{"formula": "Sn2S2SeTe", "sg": "P3m1", "xc": "LDA", "volume per atom [Å^3/atom]": 24.5}
{"formula": "Co6ZrHfB", "sg": "No. 99", "case": "biaxially strained by -1.2% in the (100) plane", "xc": "PET-OMat-S (machine-learned potential)", "volume per atom [Å^3/atom]": 11.8}
{"formula": "Ge5SSeTe3", "sg": "No. 8", "case": "[010] axis strained uniaxially by +1%", "xc": "PBE", "volume per atom [Å^3/atom]": 25.8}
{"formula": "gallium tantalate (GaTaO4)", "sg": "No. 152", "xc": "MACE-MPA-0 (machine-learned potential)", "volume per atom [Å^3/atom]": 18.2}
{"formula": "CuAu-ordered Ga2AsP", "case": "biaxially strained by +3% in the (001) plane", "xc": "SevenNet-l3i5 (machine-learned potential)", "volume per atom [Å^3/atom]": 22.7}
{"formula": "Al2YSi2", "sg": "No. 164", "measured": "volume = 20.06 Å³/atom (diffraction)", "xc": "SCAN", "volume per atom [Å^3/atom]": 19.9}
{"formula": "Ga7Sb4As3", "sg": "No. 160", "xc": "PBE", "volume per atom [Å^3/atom]": 27.4}
{"formula": "Sn4AgAu2Cu", "sg": "No. 10", "xc": "SevenNet-l3i5 (machine-learned potential)", "volume per atom [Å^3/atom]": 22.7}
{"formula": "PdNi", "sg": "No. 221", "case": "external pressure of 1.5 GPa", "xc": "PBE", "volume per atom [Å^3/atom]": 13.2}
{"formula": "FeMn2O3", "sg": "No. 164", "xc": "PBEsol", "volume per atom [Å^3/atom]": 9.9}
{"formula": "Zr3AlC2 MAX phase", "sg": "P63/mmc", "xc": "PET-MAD-S 1.6 (machine-learned potential)", "volume per atom [Å^3/atom]": 16.0}
{"formula": "β-magnesium hydride", "sg": "No. 205", "measured": "MgH2 (P42/mnm): volume = 10.27 Å³/atom (diffraction)", "xc": "LAK", "volume per atom [Å^3/atom]": 9.1}